1. LaAgPb₂Al [I-4m2, no. 119], fixed LaAgGa₂Al cell: PBEsol electronic DOS in a window of about ±0.2 eV centered on the Fermi energy 0.413 states/eV per atom
2. ordered ZnSe₀.₈Te₀.₂ [R3m, no. 160]: Stillinger-Weber (force field) (remark: without LO-TO splitting) maximum zone-center phonon frequency (no LO-TO splitting) 329 cm-1
3. La₂CuIrAs₂O₂ [P-4m2, no. 115], (001) biaxial strain, ε = -3%: r²SCAN calculated band gap 0.00 eV
4. SrAl₂ZrO₆ [R32, no. 155]: PBEsol volume per atom 10.2 Å^3/atom
5. GaTaO₄ [C2/m, no. 12]: PBEsol (remark: doubtful) effective mass of electrons 1.48 m_0
6. La₂YBiTe₂ [Imm2, no. 44], -2.4% [001] uniaxial strain: PET-OMat-S (machine-learned potential) energy relative to the unstrained structure 2.195 meV/atom, σ (uniaxial, tension positive) -0.901 GPa
7. CdTl4P4Se [R3m]: r²SCAN volume per atom 27.9 Å^3/atom
8. Nb₂CoSb [P2₁/m, no. 11]: PET-OMat-S (machine-learned potential) (remark: without LO-TO splitting) maximum zone-center phonon frequency (no LO-TO splitting) 249 cm-1
9. Br [Cmce, no. 64]: rev-vdW-DF2 (remark: doubtful) harmonic mean of the directional hole effective masses 2.069 m_0
10. Nb₂Os₃Sn₂ [R3m, no. 160]: AM05 formation energy from the elements -0.08 eV per atom
11. MoRu3 [Pmm2]: PET-OMat-S (machine-learned potential) volume per atom 14.2 Å^3/atom
12. TiMo₂Se₂Te₄ [P3m1, no. 156]: SCAN calculated band gap 0.00 eV
13. Cu₂SiSe₃ [Cc, no. 9]: LC-ωPBE median photon energy of the optical transitions 10.41 eV
14. Pb₄SnSTe₄ [I4/mmm, no. 139]: PET-OMAD-S (machine-learned potential) bulk modulus B 41 GPa
15. PdPt₆ [R-3m, no. 166]: MS-PBEl electronic DOS in a window of about ±0.2 eV centered on the Fermi energy 0.900 states/eV per atom
16. MgLa2Co2 [Cmmm]: r²SCAN electronic DOS in a window of about ±0.2 eV centered on the Fermi energy 0.739 states/eV per atom, near-EF spin polarization -21.56 %, largest local magnetic moment (spin contribution) 1.354 Bohr magnetons
17. PbSn5Te6 [C2/m]: TM (remark: doubtful: the cell isn't fully relaxed) formation energy from the elements -0.32 eV per atom
18. Sr₄Sn₃O₁₀ [I4/mmm, no. 139]: HSE06 calculated band gap 3.63 eV
19. Li2SrGeS3Se [Cm]: HSE06 effective mass of electrons 0.41 m_0
20. Nb₂WVS₈ [Pmm2, no. 25]: HSE06+D3(BJ) (remark: doubtful: it includes the strain energy of another functional's geometry) formation energy from the elements -1.16 eV per atom
21. ordered Cd₀.₄Hg₀.₄Zn₀.₂Se [I-4m2, no. 119], +1% [001] uniaxial strain: HSE06 volume per atom 28.0 Å^3/atom
22. B1 TaC: r²SCAN (remark: without LO-TO splitting) maximum zone-center phonon frequency (no LO-TO splitting) 534 cm-1
23. Tl₄MnPbF₁₂ [R-3m, no. 166], at 6 GPa: vdW-DF-cx volume per atom 14.7 Å^3/atom
24. CrRhNi2 [F222], -2.4% biaxial strain in the (001) plane: PBEsol+DMFT largest long-lived d-shell local moment in the paramagnetic state 1.488 Bohr magnetons, maximum instantaneous local moment of a d shell 2.559 Bohr magnetons, quasiparticle mass renormalisation 2.259
25. Hf₂NiSi₃ [Fmmm, no. 69]: MACE-MPA-0 (machine-learned potential) isotropic shear modulus μ (Hill approximation) 82.24 GPa, Young's modulus (Voigt–Reuss–Hill average) 207.9 GPa, Hill-averaged Poisson ratio 0.264, longitudinal sound velocity vl (polycrystalline) 5.379 km/s, transverse elastic wave velocity in the polycrystal 3.047 km/s, θD from elastic constants 403.6 K
26. Pt₂Pd₃Ni₃ [Pmmm, no. 47]: HSE06 electronic DOS in a window of about ±0.2 eV centered on the Fermi energy 0.441 states/eV per atom, near-EF spin polarization -47.99 %, largest local magnetic moment (spin contribution) 1.375 Bohr magnetons
27. RuNi₄Al₅ [P4/mmm, no. 123]: SevenNet-l3i5 (machine-learned potential) bulk modulus B 162 GPa
28. La₃Cu₃Bi₄ [I-43d, no. 220], +2% [110] uniaxial strain: HSE06 calculated smallest direct gap 0.553 eV
29. CO2 [P42/mnm], at 6 GPa: HSE06 calculated smallest direct gap 9.114 eV
30. Sr₂CdPBi [P2₁/m, no. 11], fixed Sr₂ZnPBi cell: PBEsol (remark: doubtful: the gap is so narrow that the bands may be crossed or inverted) calculated smallest direct gap 0.136 eV
31. LaCoGe [P4/nmm], -1.5% biaxial strain in the (001) plane: SevenNet-l3i5 (machine-learned potential) volume per atom 20.6 Å^3/atom; vs experiment: unstrained LaCoGe (P4/nmm): volume = 20.60 Å³/atom (diffraction)
32. rock-salt InN, (001) biaxial strain, ε = -2.4%: SevenNet-l3i5 (machine-learned potential) volume per atom 12.7 Å^3/atom; vs experiment: unstrained InN (P63mc): volume = 15.39 Å³/atom (diffraction)